Calculations on PdNiZnAg in Cm (lattice fixed to that of PdNiAuAg) with DFT-PBE yield a density of states N(E) averaged over approximately EF ± 0.2 eV of 0.674 states/eV per atom and an average Fermi velocity of 4.060 10⁵ m/s. Calculations on In5AlP4As2 in Cm with DFT-PBEsol yield a formation energy of -0.24 eV atom⁻¹. With DFT-r2SCAN, we obtain for Sc2AlN3 in Immm a theoretical band gap Eg of 0.92 eV. Calculations on InSbAl2N4 in Pm with PET-MAD-S 1.6 (machine-learned potential) yield a G_VRH of 35.81 GPa, an aggregate Young's modulus Y (VRH) of 98.85 GPa, a ν (Hill average) of 0.380, a polycrystalline longitudinal elastic wave velocity vl of 5.875 km/s, a transverse elastic wave velocity in the polycrystal of 2.581 km/s and a Debye temperature (elastic) of 365.4 K. Calculations on AlAs (uniaxial [001] strain of +2.4%) with DFT-PBE (remark: without LO-TO splitting) yield a top zone-centre optical mode of 344 cm^-1. In the lab, unstrained AlAs (zinc blende, F-43m) shows a highest zone-centre phonon of 363 cm⁻¹ (Raman). With DFT-PBEsol, we obtain for TaZrSe3Te in P3m1 (on the lattice of TaMoSe3Te) a density of states N(E) averaged over approximately EF ± 0.2 eV of 0.741 states/eV per atom. With PBE0@PBE, we obtain for AlNO4 in P3_121 (under +4.5% shear between [0001] and [1-100]) a theoretical min. direct gap of 8.713 eV. With HSE06@PBE, we obtain for WMo3S8 in P-6m2 (uniaxial [11-20] strain of -0.75%) a theoretical min. direct gap of 2.300 eV. Calculations on cristobalite-like BAsO4 with PET-OMAD-S+D3(BJ) (machine-learned potential) yield a mean atomic volume of 11.3 Å^3/atom. Experimentally, it has a volume of 11.26 Å³/atom (diffraction). With rev-vdW-DF2, we obtain for cuprite Cu2O a theoretical band gap Eg of 0.56 eV. In the lab, Cu2O (Pn-3m) shows a band gap of 2.06 eV (cuprite). With DFT-PBEsol, we obtain for GeSi4C5 in P3m1 (lattice fixed to that of SnSi4C5) a theoretical min. direct gap of 2.650 eV. With DFT-PBEsol, we obtain for Ti3Nb2N5 in R-3m (+1.6% (10-10) biaxial strain) a density of states N(E) averaged over approximately EF ± 0.2 eV of 0.420 states/eV per atom, a ΔE vs. the undeformed cell of 8.824 meV per atom and a half-trace of the in-plane stress tensor (compression negative) of 8.802 GPa. Calculations on YSc2N3 in Immm with DFT (LDA) yield a bulk elastic modulus of 205 GPa. With DFT-r2SCAN, we obtain for a sheet of Mo2SeTe3 (in-plane uniaxial ε = +1%, ⊥ shortest lattice translation) (remark: doubtful) an electron affinity (EA) of 3.62 eV. Calculations on HfZrNbN3 in Imm2 with DFT-PBE yield a longest Hf–X distance (X = first-shell neighbor) of 2.249 Å. Calculations on Co4GePt in P-6m2 with MACE-MPA-0 (machine-learned potential) yield a mean atomic volume of 12.5 Å^3/atom.